Computed values

hafnium mononitride (P63mc, no. 186) was studied in DFT (PBEsol), where its volume per atom equals 14.4 Å³/atom. In experiments on HfN (Fm-3m), the volume is 11.53 Å³/atom (diffraction).
WRe3O12 (Pmm2) was studied in rVV10, where its volume per atom equals 12.6 Å³/atom.